Computed values

Crystal; Space group; Case; Functional; Remark; Result; measured
MnTe₂Zn; P-3m1; -; HSE06 hybrid DFT; not the ground state; net magnetization 1.2 μB per atom; -
PtSiTi; Pnma; -; DFT (PBE); -; lowest zone-centre optic mode frequency (negative when imaginary) 73.48 cm-1; -
B1 BrNa; -; -; DFT (PBE); -; V/N 28 Å³ per atom; volume = 26.64 Å³/atom (diffraction)
AlNaSTe; Pmm2; -; DFT (PBEsol); -; ΔHf -0.8 eV per atom; -
ordered PbS₀.₅Te₀.₅; P4/mmm; -; DFT (PBE); -; V/N 32 Å³ per atom; -
R8 Si; R-3; -; PET-MAD-S 1.6 (machine-learned potential); -; V/N 18 Å³ per atom; Si (Fd-3m): volume = 20.02 Å³/atom (diffraction)
O₂Sc₂Se; I4/mmm; -; rSCAN; -; conduction-band effective mass 3.24 m₀; -
HLi₄N; I4₁/a; -2% isotropic strain within the (100) plane; DFT (PBEsol); -; conduction-band effective mass 0.48 m₀; -
NbS₈W₃; P-6m2; -; GFN1-xTB (tight binding); -; K0 60 GPa; -
Al₂HfO₆Sr; Imm2; at 3 GPa; DFT (PBE); -; V/N 10 Å³ per atom; -
O₅Pb₂S; C2/m; -; DFT (PBE); -; V/N 17 Å³ per atom; volume = 15.61 Å³/atom (diffraction)
CdIn₂O₆Zn₂; R3m; +1.6% isotropic strain within the (11-20) plane; DFT (PBEsol); -; V/N 14 Å³ per atom; -
AlBi₂O₆Sc; R3; -; DFT (PBE); -; ΔHf -2.1 eV per atom; -
Sn3GeO8; Pmmm; -; rigid-ion Morse (force field); -; V/N 11 Å³ per atom; -
ordered GaP₀.₅As₀.₅; P3m1; -3% isotropic strain within the (10-10) plane; GFN1-xTB (tight binding); -; V/N 22 Å³ per atom; -
GeO₆Si₂; C2; -1% isotropic strain within the (001) plane; CHGNet 0.3.0 (machine-learned potential); -; "elastic strain energy 0.554 meV/atom; mean in-plane normal stress in the tension-positive convention -0.633 GPa"; -
NbReS₄; P-6m2; -; rev-vdW-DF2; -; "length of lattice vector a 3.283 angstrom; unit-cell parameter c 11.80 angstrom; theoretical density 6.140 g/cm^3; mean nearest-neighbor separation 2.436 angstrom"; -
ordered AlSe₀.₅S₀.₅; Pmn2₁; +0.8% uniaxial deformation along [100]; DFT (PBE); -; "elastic strain energy 0.377 meV/atom; uniaxial normal stress (compression negative) 0.623 GPa"; -
Cd3ZnSe4; P3m1; -2.25% biaxial strain in the (0001) plane, other dimensions held; HSE06@PBE; -; calculated energy gap 1.6 eV; -
cubic AsB; F-43m; +0.5% isotropic strain within the (001) plane; GFN1-xTB (tight binding); -; V/N 13 Å³ per atom; unstrained AsB (F-43m): volume = 13.63 Å³/atom (diffraction)
HfMnO₆Sr₂; P4/mmm; constrained to the Sr₂TiMnO₆ lattice; DFT (PBEsol); doubtful; "D(E) averaged from about 0.2 eV below to about 0.2 eV above EF 0.084 states/eV per atom; near-EF spin polarization 99.40 %"; -
La₄LuO₁₂Sc₃; P-1; applied [010]–[100] shear of +4.5%; r2SCAN meta-GGA; -; "mean nearest-neighbor separation 2.162 angstrom; distance from scandium to the closest atom in its first coordination shell 2.058 angstrom; largest Sc–ligand distance in the first coordination shell 2.175 angstrom"; -
corundum-type Cr₂O₃; -; -0.5% isotropic strain within the (11-20) plane; rigid-ion Morse (force field); -; V/N 10 Å³ per atom; unstrained Cr2O3 (R-3c): volume = 9.65 Å³/atom (diffraction)
H₃O₉P₃Sc₂; P6₃/m; +2.4% isotropic strain within the (0001) plane; DFT (PBE); -; "elastic strain energy 1.706 meV/atom; mean in-plane normal stress in the tension-positive convention 0.800 GPa"; -
D03 GaMn₃; -; constrained to the Ru₃Ga lattice; r2SCAN meta-GGA; -; net magnetization 2.6 μB per atom; GaMn3 (cubic D0_3, Fm-3m): saturation moment per atom = 0.133 μB (film, 300 K, on V-buffered MgO, possible atomic disorder)
beta-HgS; -; -; HSE06 hybrid DFT; -; calculated smallest valence-to-conduction band gap at the same k-point 0.415 eV; HgS (F-43m): optical gap = 0.54 eV (film, absorption edge from transmission and reflection)
NiPt; P2; uniaxial ε_[001] = +1.6%, ε⊥ = 0; MEAM (force field); -; "elastic strain energy 3.526 meV/atom; uniaxial normal stress (compression negative) 5.250 GPa"; -
rocksalt CZr; Fm-3m; -; DFT (PBE); -; "D(E) averaged from about 0.2 eV below to about 0.2 eV above EF 0.153 states/eV per atom; average Fermi velocity 5.608 10⁵ m/s; arithmetic mean of the Voigt and Reuss shear moduli 162.3 GPa; E_VRH 391.8 GPa; stiffness matrix element C11 460.6 GPa; stiffness matrix element C12 104.2 GPa"; shear modulus = 172 GPa (single crystal, 298 K, carbon-deficient, C/Zr 0.89-0.94), Young's modulus = 400 GPa (ceramic, typical value), C11 = 472 GPa (cubic, single crystal, 298 K), C12 = 100 GPa (roughly, at room temperature, from phonon dispersion curves)
MoSSe; P-6m2; applied [11-20]–[1-100] shear of +4.5%; PBE+D3(BJ); -; lowest zone-centre optic mode frequency (negative when imaginary) 31.94 cm-1; -
ClMn₂P; P3m1; FM ordering; PW91; -; "D(E) averaged from about 0.2 eV below to about 0.2 eV above EF 0.754 states/eV per atom; average Fermi velocity 1.763 10⁵ m/s; near-EF spin polarization -48.51 %; highest spin magnetic moment among all atomic sites 3.818 Bohr magnetons"; -
AlBi₂FeO₆; R3; +1% uniaxial deformation along [0001]; LDA+U; -; conduction-band effective mass 2.59 m₀; -
Cr₂Tl; I4/mmm; -; DFT (PBEsol); -; "length of lattice vector a 3.033 angstrom; unit-cell parameter c 9.547 angstrom; theoretical density 11.66 g/cm^3; mean nearest-neighbor separation 2.537 angstrom; distance from chromium to the closest atom in its first coordination shell 2.383 angstrom; largest Cr–ligand distance in the first coordination shell 2.383 angstrom"; -